Simulation summary

[HSE03] Sc2YInO6 (R3), +1.5% equibiaxial strain in (0001): computed band gap = 4.8 eV
[WC] α-Li2O: computed band gap = 4.9 eV [measured: band gap = 8.0 eV]
[HSE06@PBE] HgAlInS2Se2 (C2): computed band gap = 2.1 eV
[DFT-LDA] ZrHf2TiS8 (C222), +3% uniaxial deformation along [001]: computed band gap = 0.0 eV
[PBE0] ZrPtSe4 (P2/m), +3% uniaxial deformation along [100]: computed band gap = 1.0 eV
[HSE] cubic LaAlO3: computed band gap = 4.8 eV [measured: LaAlO3 (perovskite, R-3c): band gap = 5.6 eV]
[LDA (VWN)] Nb3Rh (Pm-3n): computed band gap = 0.0 eV [measured: band gap = 0 eV (A15, a metal, no gap)]
[HSE] GaSc5N6 (P-6m2), +3% uniaxial deformation along [0001]: computed band gap = 2.1 eV
[GW (G₀W₀@PBE)] rocksalt BaTe (Fm-3m), -4.5% uniaxial deformation along [111]: computed band gap = 2.4 eV
[HSE] LaY3O6 (P3m1): computed band gap = 5.6 eV
[HSEsol] SrHgPBr (Pmm2), +2% uniaxial deformation along [001]: computed band gap = 1.5 eV
[DFT-LDA] Ru3Ni (Pmmm), +2% biaxial strain in the (001) plane: computed band gap = 0.0 eV
[r²SCAN+rVV10] VTaO4 (Cmc21), under 5 GPa: computed band gap = 1.1 eV
[GGA-PBE] BaSrZrSnO6 (F-43m): computed band gap = 4.8 eV
[GGA-PBEsol] Li2IrCd (F-43m), fixed Li2IrGa cell: computed band gap = 0.0 eV
[PBEsol0] WMo3Se8 (Pmm2) (remark: doubtful: the k-points may have missed a band edge, or a crossing of bands): computed band gap = 1.9 eV